Within GGA-PBE, RbKCl2 (space group P4/mmm, no. 123) (superlattice with a 1 + 1 repeat) is found to have a volume of 29.8 Å^3/atom.

Within PET-OMat-S+D3(BJ) (machine-learned potential), In3GaSe2S2 (space group P3m1, no. 156) is found to have a volume of 26.6 Å^3/atom.

HfZrN2 (space group P-6m2) was studied in PET-OMAD-S (machine-learned potential), where its volume equals 11.5 Å^3/atom.

Hf2GeSiS2 (space group P-4m2) was studied in PET-OMat-S (machine-learned potential), where its volume equals 17.1 Å^3/atom.

Zr2TaNbN4 (space group Cm, no. 8) (superlattice with a 1 + 1 repeat) was studied in r²SCAN, where its volume equals 11.3 Å^3/atom.

CoNiAg2Cu4 (space group P4/nmm, no. 129) (superlattice with a 2 + 2 repeat) was studied in SevenNet-0 (machine-learned potential), where its volume equals 13.3 Å^3/atom.

WSeS (space group P-6m2) (2 + 2 superlattice) was studied in GFN1-xTB (tight binding), where its volume equals 17.9 Å^3/atom.

Within GGA-PBE, CsRbSe (space group P4/nmm, no. 129) (superlattice with a 1 + 1 repeat) is found to have a volume of 47.7 Å^3/atom.

CuAu-ordered Ga2PAs (space group P-4m2) was studied in PBEsol+D3(BJ), where its volume equals 21.2 Å^3/atom.

TaNbSe2Te2 (space group P3m1, no. 156) was studied in r²SCAN+D3(BJ), where its volume equals 24.7 Å^3/atom.

Within GGA-PBE, Hg4Se2TeS (space group P3m1) (2 + 2 superlattice) is found to have a volume of 31.3 Å^3/atom.

Experiment gives HgTe (F-43m) a volume of 34.01 Å³/atom (diffraction). cinnabar mercuric telluride was studied in GGA-PBE, where its volume equals 33.7 Å^3/atom.

Within GGA-PBE, In2AlGaO6 (space group R3, no. 146) (superlattice with a 2 + 2 repeat) is found to have a volume of 11.0 Å^3/atom.

WMoCo6 (space group P-6m2, no. 187) was studied in MACE-MPA-0 (machine-learned potential), where its volume equals 11.6 Å^3/atom.

Hg2TeSe (space group P3m1) was studied in GGA-PBEsol, where its volume equals 31.8 Å^3/atom.

HfFeNi (space group Imma, no. 74) (superlattice with a 1 + 1 repeat) was studied in MACE-MPA-0 (machine-learned potential), where its volume equals 14.1 Å^3/atom.

Within GGA-PBEsol, Ir2Au3 (space group Immm) is found to have a volume of 15.8 Å^3/atom.

Pb2Sn2S2TeSe (space group Pc, no. 7) (superlattice with a 2 + 2 repeat) was studied in PET-OMat-S (machine-learned potential), where its volume equals 29.1 Å^3/atom.

Within GGA-PBE, Cd2ZnHgSe2Te2 (space group Pc) (2 + 2 superlattice) is found to have a volume of 31.4 Å^3/atom.

Within PET-OMAD-S+D3(BJ) (machine-learned potential), Cd3ZnTeSSe2 (space group Pm, no. 6) (superlattice with a 2 + 2 repeat) is found to have a volume of 26.2 Å^3/atom.

Experimentally, TeO3 (R-3c) has a volume of 11.35 Å³/atom (diffraction). beta-tellurium trioxide was studied in SevenNet-0 (machine-learned potential), where its volume equals 12.1 Å^3/atom.

AlInGa2Sb4 (space group P222, no. 16) (superlattice with a 1 + 1 repeat) was studied in PET-OMat-S (machine-learned potential), where its volume equals 25.2 Å^3/atom.

Ga3As2Bi (space group I-4m2, no. 119) was studied in MACE-MPA-0 (machine-learned potential), where its volume equals 26.6 Å^3/atom.

gallium antimonide was studied in AM05, where its volume equals 29.3 Å^3/atom.

Experiment gives VO2 (P42/mnm) a volume of 9.77 Å³/atom (diffraction). Within PET-OMat-S (machine-learned potential), rutile vanadium dioxide (space group P42/mnm, no. 136) (remark: doubtful: it relaxed to a cell whose proportions differ from the given one's by over 8%) is found to have a volume of 10.3 Å^3/atom.

Ti4CN (space group I-4m2) was studied in MACE-MPA-0 (machine-learned potential), where its volume equals 13.1 Å^3/atom.

Zr2GeSiO8 (space group I-4, no. 82) was studied in GGA-PBE, where its volume equals 10.4 Å^3/atom.

Within GGA-PBE, SnPbSTe (space group Pm, no. 6) (superlattice with a 1 + 1 repeat) is found to have a volume of 32.5 Å^3/atom.

Within GGA-PBEsol, SnGeSTe (space group P4mm, no. 99) is found to have a volume of 26.0 Å^3/atom.

TiVCrN3 (space group P-3m1) was studied in PET-OMat-S (machine-learned potential), where its volume equals 9.0 Å^3/atom.

Within PBE+D3(BJ), ZrSnSe2S2 (space group P2/m, no. 10) (superlattice with a 2 + 2 repeat) is found to have a volume of 23.8 Å^3/atom.

Within r²SCAN, TaVCN (space group P3m1, no. 156) is found to have a volume of 10.1 Å^3/atom.